{"compound": "hexagonal Ti₂Sn (101̄1) surface", "space_group": "No. 189", "method": "DFT (r2SCAN)", "surface energy [J/m²]": 1.34}
{"compound": "Hf2Cu2In", "space_group": "P42/mnm", "system": "(211) surface", "method": "DFT (r2SCAN)", "surface energy [J/m²]": 1.95}
{"compound": "monoclinic CsPdTe (100) surface", "space_group": "No. 12", "method": "the study of adsorption in BEEF-vdW (on RPBE's structures)", "BEEF-vdW error estimate for E_ads(H) [eV]": 0.10, "BEEF-vdW error estimate for E_ads(S) [eV]": 0.09, "spread of the difference between the H* and S* binding energies across the BEEF-vdW ensemble [eV]": 0.12}
{"compound": "tetragonal Zr₄RuPd (310) surface", "space_group": "No. 97", "method": "DFT (r2SCAN)", "surface energy [J/m²]": 1.72}
{"compound": "orthorhombic NaCuZrSe₃", "space_group": "No. 62", "method": "a learned potential, on slabs that it relaxed and DFT didn't", "average surface energy of the equilibrium crystal shape from slabs relaxed with a machine-learned potential rather than DFT [J/m²]": 0.516, "area fraction of the dominant facet family in the Wulff shape (MLIP-relaxed slabs, no DFT relaxation) [%]": 29, "equilibrium morphology flatness from MLFF-optimised slabs without DFT re-optimisation": 1.51, "equilibrium morphology elongation (slabs optimised with an ML potential, not with DFT)": 1.12, "Wulff shape sphericity (MLIP-relaxed slabs, no DFT relaxation)": 0.91}
{"compound": "rhombohedral Sr₃Fe₂(SeO₃)₆", "space_group": "No. 167", "method": "r2SCAN+U", "Gibbs free energy of OH adsorption [eV]": 1.82, "OER overpotential [V]": 1.06, "ΔG_O* − ΔG_OH* [eV]": 2.29, "absolute difference between 1.6 eV and the free energy change of the OH-to-O step [eV]": 0.69}
{"compound": "triclinic Hg₈Zn₃RhSe₁₂", "space_group": "No. 1", "method": "hybrid DFT (HSE06)", "calculated band gap [eV]": 0.48}
{"compound": "rhombohedral LiBiS₂", "space_group": "No. 166", "method": "r2SCAN+rVV10", "ε_static (point-charge screening)": 90.0}
{"compound": "Nb2WB2", "space_group": "P4/mbm", "system": "(301) surface", "method": "DFT (r2SCAN)", "E_vac − EF [eV]": 4.19}
{"compound": "cubic Pt₃O₄", "space_group": "No. 223", "method": "DFT (r2SCAN)", "density [g/cm3]": 12.32, "ΔE vs. competing phases [meV atom⁻¹]": -40, "cohesive energy of the solid [eV/atom]": 4.63, "DOS(EF) [per eV per atom]": 0.61, "experiment": "Pt3O4 (cubic): density = 12.3 g/cm³"}
{"compound": "trigonal ordered Mg₀.₁₂₅Zn₀.₈₇₅O", "space_group": "No. 156", "method": "DFT (r2SCAN)", "density [g/cm3]": 5.35, "ΔE vs. competing phases [meV atom⁻¹]": 12, "cohesive energy of the solid [eV/atom]": 3.94}
{"compound": "Nb8Re", "space_group": "I4/mmm", "system": "(100) surface", "method": "DFT (r2SCAN)", "surface energy [J/m²]": 2.55}
{"compound": "trigonal BaGe₄O₉", "space_group": "No. 150", "method": "DFT (r2SCAN)", "bulk modulus [GPa]": 99}
{"compound": "orthorhombic Zn₂GeO₄", "space_group": "No. 62", "method": "DFT (r2SCAN)", "V/N [A^3/atom]": 13.1, "experiment": "Zn2GeO4 (R-3): volume = 13.41 Å³/atom (diffraction)"}
{"compound": "monoclinic Nb₂NiSi₂ (112) surface", "space_group": "No. 12", "system": "non-spin-polarized", "method": "DFT (r2SCAN)", "E_vac − EF [eV]": 4.74}
{"compound": "D019 MoIr₃ (101̄0) surface", "method": "DFT (r2SCAN)", "surface energy [J/m²]": 3.05}